Simulation summary

## Co2NiAl [I4/mmm], (1 0 0) surface, slab thickness = 7.0 Å
GGA-PBEsol results
work function φ: 4.67 eV

## lithium calcium silicate (Li2CaSiO4) [I-42m], (1 0 0) surface, slab thickness = 5.0 Å
BLYP+D3(BJ) results
remark: doubtful: it includes the strain energy of another functional's geometry
γ_surf: 1.73 J/m²

## Ta6CN2 [P312], neutral V_Ta center, supercell size: 27 atoms
GGA-PBEsol results
mean outward displacement of first-shell atoms from the defect site: 0.012 Å
greatest distance moved by any host atom: 0.153 Å

## CdZn3O4 [Amm2]
GGA-PBEsol results
lattice parameter a: 3.301 Å
b: 7.840 Å
c-axis length: 8.266 Å

## SnSiO4 [C2], (100) surface, 5.0 Å film
GGA-PBEsol results
work function φ: 6.80 eV

## Ge2SSe [Pmc21]
PBE0@PBE results
theoretical direct band gap: 2.405 eV
observed: Ge2SSe (alloy, Pnma): smallest direct gap 1.38 eV (polarised absorption and photoreflectance)

## HgPSe3 [C2/c], nanosheet, 1-layer slab
r²SCAN+D3(BJ) results
VBM depth below vacuum: 5.97 eV

## Ta2Mo [Fmmm], (0 0 1) surface, slab thickness = 20.4 Å
GGA-PBE results
mean distance to the closest neighbouring atom: 2.716 Å
film thickness (nucleus to nucleus): 17.87 Å
shortest interatomic distance d_min: 2.676 Å

## Fe2CoNi [I4/mmm]
SevenNet-l3i5 (machine-learned potential) results
incompressibility: 189 GPa

## Ti3C2F [P-4m2]
DFT-LDA results
near-Fermi-level density of states (DOS, window half-width ≈ 0.4 eV): 0.760 states/eV per atom

## Bi2O2ClBr [P21/m], sheet, 2 layers
PBE+D3(BJ) results
mean distance to the closest neighbouring atom: 2.590 Å
thickness d from the bottommost to the topmost atom: 13.58 Å
average layer spacing d_avg: 7.834 Å

## η-Hf3N2 [R-3m], (11-20) surface, 6.4 Å film
rev-vdW-DF2 results
remark: doubtful: it includes the strain energy of another functional's geometry
γ_surf: 2.84 J/m²

## BiInBr6, neutral V_Bi center in a sheet, supercell of 32 atoms at an in-plane biaxial strain of +2.4%
HSE results
theoretical E_gap (HOMO-LUMO): 2.176 eV
total magnetic moment per cell: 3 Bohr magnetons
maximum atom-resolved spin moment: 0.382 Bohr magnetons

## Ge2Sb2S5 [P-3m1], nanosheet, 2-layer-thick film
r²SCAN+rVV10 results
VBM depth below vacuum: 5.42 eV

## WMo6 [R-3], (11-20) surface, 11.7 Å film
GGA-PBE results
remark: doubtful: it includes the strain energy of another functional's geometry
γ_surf: 3.14 J/m²

## MoGeSi [I4mm], (1 0 0) surface, slab thickness = 11.5 Å
GGA-PBEsol results
work function φ: 4.79 eV

## PbZr2SnO8 [Cmm2]
TPSS results
remark: doubtful: it includes the strain energy of another functional's geometry
formation energy per atom: -2.36 eV/atom

## 1T-ferrous chloride
r²SCAN results
theoretical E_gap: 0.00 eV

## Cd3Hg3SSe5 [P3m1], neutral S_Se center (site 1 of 5), 36-atom cell, chemical potentials of the pure elements
GGA-PBEsol results
ΔEf: 0.00 eV

## In2PAs [P3m1], neutral V_In center (next to 1 As and 3 P), supercell size: 36 atoms
GGA-PBEsol results
remark: doubtful: the moment doesn't fit the electron count, so bands are partly filled on this k-mesh
total magnetic moment per cell: 1.325 Bohr magnetons
maximum atom-resolved spin moment: 0.081 Bohr magnetons

## silver tetrafluoroaurate (AgAuF4) [I4/mcm]
HSE results
theoretical E_gap: 2.46 eV

## tetragonal tungsten(VI) oxide [P4/ncc], (1 0 0) surface, slab thickness = 13.2 Å
PET-OMat-S (machine-learned potential) results
γ_surf: 0.94 J/m²

## CsRbPb2Cl3IBr2 [Pmm2]
r²SCAN results
atomic volume: 40.5 Å^3/atom

## Ga4Te3S [P3m1], neutral S vacancy, 32-atom cell, from the pure elements
PBEsol+D3(BJ) results
remark: doubtful: it includes the strain energy of another functional's geometry
ΔEf: 3.54 eV

## CuGaSSe [Cc], (0 1 0) surface, slab thickness = 15.4 Å
SevenNet-0 (machine-learned potential) results
γ_surf: 0.36 J/m²

## WTiTe4 [P-6m2], Bi_Te center (next to 3 Ti), x_Bi = 6.25%
rev-vdW-DF2 results
remark: doubtful: the average over energy may be far from the value at the Fermi level itself, and can even change the other way
near-Fermi-level density of states (DOS, window half-width ≈ 0.4 eV): 0.507 states/eV per atom

## KTiPBr2 [P-6m2], Sn_P center, 1 in every 7 substituted
GGA-PBEsol results
near-Fermi-level density of states (DOS, window half-width ≈ 0.4 eV): 0.201 states/eV per atom

## molysite (ferric chloride), nanosheet, 2-layer-thick film
rVV10 results
remark: not the ground state
mean distance to the closest neighbouring atom: 2.409 Å
thickness d from the bottommost to the topmost atom: 8.536 Å
average layer spacing d_avg: 5.763 Å

## Mg5Zn2O7 [C2/m], neutral O vacancy (next to 4 Mg and 2 Zn), 56-atom cell
r²SCAN results
mean outward displacement of first-shell atoms from the defect site: -0.043 Å
greatest distance moved by any host atom: 0.384 Å

## Sc2Ge2Te5 [P-3m1], P_Te center (next to 3 Sc), 1 in every 20 substituted
DFT-LDA results
remark: doubtful: it includes the strain energy of another functional's geometry
substitutional energy: 1.40 eV

## CsO3Cl [R3m]
GGA-PBE results
lattice parameter a: 6.482 Å
ρ_calc: 3.333 g/cm3
mean distance to the closest neighbouring atom: 1.869 Å
average nearest-neighbor distance around Cs (CN = 9): 3.325 Å
observed: a = 6.424, c = 8.254 Å (298 K, X-ray diffraction), density 3.626 g/cm³ (293 K)

## FePd [R-3m]
GGA-PBEsol results
magnetic moment per atom: 1.59 μ_B/atom
observed: FePd (disordered fcc, Fm-3m): saturation moment per atom 1.5 μB (298 K, atomically disordered)